Si-terminated bare CoSi₂(111) surface (outermost trilayer Si-Co-Si), C atom (in C2H5; bonded to 3 H and C; one of 2 alike) of reacted AlEt3 (split into C2H5Al (on Co and Si) and 2 × C2H5 (on Si)), adsorbed at an areal density of 0.91/nm² by r²SCAN ΔSCF on r²SCAN+rVV10 geometries (remark: its lab check passed, but had no case like this; other products may be lower) => BE(C 1s) relative to the Fermi edge with single-line experimental calibration 284.14 eV
the aqueous cleavage of the Ta-O bond of TaO(OH)2-OTaO(OH)2 (a cluster model of Ta2O5) by HO2⁻ (keeping its O-O bond), 3 further explicit waters, etchant at 1 mol/L, a path on which the metal first binds the new group by PBE0-D3(BJ)/SMD//B3LYP-D4 (remark: this method missed its lab check; in ωB97M-V/SMD it lies below a neighboring minimum, so is no barrier from that side; includes the metal's uptake of water; the metal may hold too few waters; forms with a further bridge, which can be much lower, were left out) => Gibbs energy of activation Δ‡G for TS1 measured from the isolated reactants (formation of the Ta-O bond, 25 °C) -63.8 kJ mol⁻¹, Gibbs free energy of the second transition state (H transfer) relative to the separated reactants at 25 °C -86.5 kJ mol⁻¹
CCHCHC(C)O* → CCHCHCC* + O* on Rh(211) by harmonic transition-state theory on r²SCAN+rVV10//rev-vdW-DF2 (remark: the same calculation in rev-vdW-DF2 missed its lab check on barriers; the slab's lower magnetic state isn't used) => log10(k1/s⁻¹), forward step, T = 200 °C -3.4, log10(k1/s⁻¹), forward step, T = 300 °C -0.5, log10(k1/s⁻¹), forward step, T = 400 °C 1.6, log10 kb (s⁻¹ per site, unit coverages) at 300 °C 0.0
low-density amorphous structure of InGaZnO₄ at 5.24 grams per cubic centimetre, In atom (with a share of the trapped electrons; neighbours O at 2.19, 2.22, 2.25 and 2.42 Å; nearest metal In at 2.93 Å; 1.65 Å from the defect) at an O vacancy (charge 0; the missing O was bonded to 2 In and 1 Zn; nearest metals In at 1.6 Å, In at 1.7 Å, Zn at 2.2 Å, Ga at 3.2 Å and Zn at 3.3 Å) by HSE06 on r²SCAN geometries (remark: such values missed their lab check, which had only other elements; a learned potential made the glass) => C_Q(¹¹⁵In) 330 MHz, quadrupolar asymmetry 0.82
BaMg4Ge3 (P4/mmm) by r²SCAN => length of lattice vector a 4.630 Å, unit cell dimension c 8.739 Å [measured: a = 4.633 Å]
wurtzite zinc oxide (P6₃mc, #186), Ru substituting for Zn, charge +1, spin 5/2, about C3v symmetry, nucleus: Zn with 4 O at 1.95 to 2.02 Å, 3.29 Å from the atom with the most spin, mean of 3 alike by HSE (remark: the isotropic part lacks core polarization) => isotropic hyperfine coupling constant of ⁶⁷Zn 0.26 MHz, ⁶⁷Zn anisotropic hyperfine constant b (A∥ = a + 2b) 0.19 MHz
gaseous ZnEt(OH), name: ethyl(hydroxo)zinc by PBE0-D3(BJ)//ωB97X-D3(BJ) (remark: not checked against measurements) => vertical ionization energy 9.77 eV, adiabatic IP 9.19 eV
single Ti impurity on a subsurface Co site 1.9 Å deep in ferromagnetic Co(0001) by rev-vdW-DF2 => h_Ti above the clean-surface top atomic plane -1.90 Å, deviation of the titanium atom from the regular lattice position 0.04 Å, shortest Ti–Co distance 2.46 Å, Bader charge on Ti 1.19 e, change in the slab's magnetic moment -4.6 μB, maximum host-atom displacement Δr_max 0.09 Å